Ti3Cu (Pm-3n), neutral Ti vacancy, 32-atom cell, Ti-rich
functional: PET-OMAD-S (machine-learned potential)
formation energy E_f: 1.87 eV

orthorhombic Mg₂GeO₄ (Pbam)
functional: HISS
computed direct band gap: 6.542 eV
harmonic mean of the directional hole effective masses: 1.656 mₑ
experiment: Mg2GeO4 (spinel, Fd-3m): optical gap 5.1 eV (film, spectroscopic ellipsometry)

NaTl2CrCl6 (P-3m1), (10-10) surface, 6.0 Å film
functional: PBEsol
surface energy γ: 0.08 J/m²

monoclinic ordered SnS₀.₂Se₀.₈ (C2/m)
functional: PET-MAD-S 1.6 (machine-learned potential)
wavenumber of the lowest-lying optical phonon at the Brillouin zone centre (negative if imaginary): -45.02 cm⁻¹

NbVSb4 (Cm), W substituting for Nb, 1 in 6
functional: HISS
DOS near E_F (about ±0.4 eV): 0.203 states/eV per atom

monoclinic SnVWMoS₈ (Cm)
functional: rVV10
heat of formation: -0.67 eV per atom

cubic Au₄LaSb (F4̄3m), neutral La monovacancy, 24-atom cell
functional: WC
DOS near E_F (about ±0.4 eV): 0.371 states/eV per atom

trigonal InSbSe₃ (P3m1), sheet, 3 layers
functional: r2SCAN+D3(BJ)-ATM
computed band gap: 0.16 eV
experiment: bulk InSbSe3 (Pnma): band gap 0.92 eV (optical measurement)

SnPt4S7Se3 (P3m1), Bi substituting for Pt (site 3 of 4), 1 in 12
functional: rev-vdW-DF2
DOS near E_F (about ±0.4 eV): 0.182 states/eV per atom

V2NiAu (P4/mmm), neutral V-on-Ni antisite, 32-atom cell, from the pure elements
functional: r²SCAN
remark: doubtful: the cells may be in different spin or electronic states, so their differences needn't come from the stated change
formation energy E_f: 0.37 eV

hexagonal Ir₃TiCa₂ (P6₃/mmc), Ta substituting for Ti, 1 in 6
functional: PBEsol
energy of substitution: 0.33 eV

trigonal InTiHfN (P3̄m1), (101̄0) surface plane, 8.2 Å film
functional: PBEsol
work function φ: 3.82 eV

monoclinic Nb₂PtTe₆ (C2/m), sheet, 1 layer
functional: r2SCAN+rVV10
work function φ: 4.78 eV

Ta5Nb (R-3m)
functional: OFR2
computed band gap: 0.00 eV

low cristobalite (SiO₂), (101) surface plane, 12.3 Å film
functional: HSE06
ionisation energy: 9.45 eV
experiment: SiO2 (amorphous): ionisation energy 9.4 eV

tetragonal Al₄AgNi₃ (P4/mmm), (110) surface plane, 4.1 Å film
functional: r²SCAN
remark: doubtful
DOS near E_F (about ±0.2 eV): 0.439 states/eV per atom